Crystal & Space group & Case & experimental value & Method & Remark & Result \\
\hline
Rb$_{2}$NaNF$_{6}$ & Fm$\bar{3}$m, cubic & - & - & DFT-LDA & - & enthalpy of formation -1.83 eV per atom \\
Pd$_{6}$HfGe$_{4}$ & P$\bar{6}$m2, hexagonal & - & - & HSE06 hybrid DFT & - & enthalpy of formation -0.69 eV per atom \\
Cu$_{5}$Li$_{4}$ & I4/mmm, tetragonal & - & - & PET-OMat-S (machine-learned potential) & - & enthalpy of formation -0.03 eV per atom \\
C$_{4}$H$_{8}$N$_{10}$S$_{8}$ & P$\bar{1}$, triclinic & - & - & vdW-DF3-opt2 & doubtful & electron effective mass m* 1.88 m_0 \\
Rb$_{2}$K$_{2}$ZnBi$_{2}$ & R$\bar{3}$m, rhombohedral & lattice fixed to that of Cs$_{2}$K$_{2}$ZnBi$_{2}$ & - & HSE06 hybrid DFT & - & calculated E$_{g}$ (direct) 0.909 eV \\
As₄HgSc₄Se & R3m, no. 160 & - & - & BLYP & - & calculated E$_{g}$ (direct) 1.578 eV \\
Ga$_{3}$Al$_{5}$Sb$_{7}$As & R3m, rhombohedral & - & - & BEEF-vdW & doubtful: the gap is so narrow that the bands may be inverted & hole eff. mass (directional harmonic avg.) 0.088 m_0 \\
C2H8Cl2N4Te2Zn & P-1 & - & - & rVV10 & - & enthalpy of formation -0.31 eV per atom \\
Ba2IrO4 & P2/m & - & - & optB88-vdW & - & net spin moment 0.14 μB per atom \\
K2HgTiSe4 & I-42m & - & - & HSE06 hybrid DFT & - & calculated bandgap 2.51 eV \\
CoCuAl2 & I4/mmm & - & - & LAK & - & DOS within ~0.2 eV of E$_{F}$ 0.473 states/eV per atom \\
RbKCu$_{4}$Cl$_{4}$I$_{2}$ & Pm, monoclinic & +4.5% isotropic strain within the (100) plane & - & HSE06 hybrid DFT & - & lattice parameter a 7.054 Å; cell length b 5.699 Å; lattice parameter c 9.443 Å; ρ 3.687 g cm⁻³; mean distance to the closest neighbouring atom 2.564 Å; distance from copper to the closest atom in its first coordination shell 2.381 Å \\
C$_{17}$H$_{10}$FN$_{3}$O$_{2}$ & P$\bar{1}$, triclinic & at 4.5 GPa & C17H10FN3O2 (P-1) at ambient pressure: volume = 10.26 Å³/atom (293 K, diffraction) & rVV10 & - & cell volume per atom 8.2 Å^3/atom \\
MgCoAu2B & P4/mmm & - & - & HSE06 hybrid DFT & - & calculated bandgap 0.00 eV \\
La$_{3}$Ru$_{2}$Ge$_{3}$ & C2/m, monoclinic & +2% isotropic strain within the (010) plane & - & r²SCAN+D3(BJ) & - & cell volume per atom 23.9 Å^3/atom \\
Ge$_{3}$As$_{2}$Sb & C2/m, monoclinic & +3% isotropic strain within the (001) plane & - & HSE06+D3 & - & distance from Ge to its farthest first-shell neighbor 2.655 Å \\